GaAgK4S4 (space group I222), temperature: 200; Boltzmann equation in PET-MAD, on a structure that the potential relaxed and DFT didn't; directionally averaged lattice contribution to the thermal conductivity at 200 K (MLFF + BTE) 0.69 W/(m·K); κ_ph at 200 K along the most thermally conductive direction, from the BTE using a machine learning potential (MLP) 0.76 W/(m·K); lowest directional lattice thermal conductivity at 200 K from the Boltzmann transport equation with a machine-learning interatomic potential 0.56 W/(m·K); κ_L anisotropy (max/min) at 200 K from the phonon BTE with an ML potential 1.36; orientation-averaged phonon thermal conductivity at 200 K excluding phonon-isotope scattering (BTE with MLIP force constants) 0.69 W/(m·K); mean frequency-normalised phonon linewidth at 200 K from MLIP-based Boltzmann transport 6.2 %
NbSbO4 (space group C2/c); HSE06 hybrid DFT; calculated smallest valence-to-conduction band separation at the same k-point 2.64 eV; density 5.65 g/cc [expt.: NbSbO4 (Pna21): band gap 3.1 eV (powder); NbSbO4 (stibiocolumbite, Pna21): density 5.728 g/cm³ (calculated from X-ray cell)]
cubic perovskite SnBaO3; HSE06 hybrid DFT; calculated smallest valence-to-conduction band separation at the same k-point 2.95 eV [expt.: smallest direct gap 3.57 eV (cubic perovskite, single crystal, 300 K, STEM-EELS)]
Pd2CaAs2 (space group I4/mmm); r2SCAN meta-GGA; current spin polarization (I_maj − I_min)/(I_maj + I_min) 0.0 %; lowest intraband plasma frequency over all polarization directions 4.42 eV; maximum plasma frequency over all directions 5.93 eV; ρ × λ 14.4 10⁻¹⁶ Ω m²; minimum ρλ over the transport axes 10.6 10⁻¹⁶ Ω m²; ρλ along the worst axis 17.4 10⁻¹⁶ Ω m²
AlY2Si2 (space group Immm); GGA-PBE; V/N 20.4 Å^3/atom [expt.: volume 20.17 Å³/atom (diffraction)]
Pd5HgSe (space group P4/mmm), wavelength: 633, thickness: 10; GGA-PBEsol; lowest plasma energy ħω_p over all polarisations 2.89 eV; 633 nm reflectivity 63 %; −ε′/ε″ (633 nm) 0.32; lightness L* 83; a* (+ red, − green) 0.00; CIE 1976 colour parameter b* 6
NiSnS2Br2 (space group R-3m); HSE06 hybrid DFT; calculated smallest valence-to-conduction band separation at the same k-point 2.63 eV
PdNaH3 (space group Pm-3m); isotropic Eliashberg theory in PBEsol; superconducting T_c within the isotropic approximation to Eliashberg theory 0.0 K
Ga2SrAs2 (space group P63/mmc); HSE06 hybrid DFT; calculated smallest valence-to-conduction band separation at the same k-point 0.36 eV
AlV6Ge (space group Pm-3); r2SCAN meta-GGA; V/N 13.5 Å^3/atom
alpha-Li3Sb; r2SCAN meta-GGA; static dielectric constant κ 11.5
RbAlTiO4 (space group Pnn2), no spin; r2SCAN meta-GGA; formation energy per atom -3.05 eV per atom
AuRb (space group Cmcm); GGA-PBEsol; V/N 34.7 Å^3/atom [expt.: AuRb (Pm-3m): volume 34.64 Å³/atom (diffraction)]
LaNiPb (space group I41md); GGA-PBEsol; logarithmic average phonon frequency ω_log 5.1 meV; λ_L (clean limit) 91 nm; intrinsic coherence length ξ_0 105 nm; spread of SC gap Δ(k) over the FS 41 %; twice the first moment of the Eliashberg function α²F(ω) 55 meV²
alpha-GeTe; r2SCAN+D4; density 5.94 g/cc; formation energy ΔE_cp relative to the most competing phases 20 meV per atom [expt.: density 6.14 g/cm³]
Cu2YLiP2 (space group P-3m1); HSE06 hybrid DFT; calculated energy band gap 0.00 eV
SnCaTe2 (space group Pm); r2SCAN+rVV10; V/N 32.1 Å^3/atom
Ba2N2Te (space group C2/m); r2SCAN+D3; optical transmission window width above the lowest-energy plasmon 0.68 eV; spectral width of the hyperbolic region 0.79 eV; CIE 1976 a,b chroma 11; lightness L* 48; a* (+ red, − green) 1; CIE 1976 colour parameter b* -11
LuBi2O4Br (space group P4/mmm); r2SCAN+rVV10; density 9.11 g/cc; formation energy ΔE_cp relative to the most competing phases -59 meV per atom; crystal binding energy relative to isolated atoms 5.03 eV per atom
Mg6IrGe2H6 (space group I4/mmm); r2SCAN meta-GGA; V/N 13.5 Å^3/atom
Os3Ti2Hf (space group P4/mmm); phonons alone in PBEsol, at 300 K; electron mean free path at room temperature 52.2 nm
Sr3In4Pb (space group Cmcm); r2SCAN+rVV10, from the Fermi surface; direction-averaged plasma frequency 1.84 eV
SmTaO4 (space group C2/c); the free ion's multiplets; effective magnetic moment of the free f ion at room temperature 1.6 μB
Cd2LaI7 (space group C2/m); HSE06+D3; calculated smallest valence-to-conduction band separation at the same k-point 2.80 eV; calculated band gap including spin-orbit coupling 2.42 eV; density 5.84 g/cc; formation energy ΔE_cp relative to the most competing phases 11 meV per atom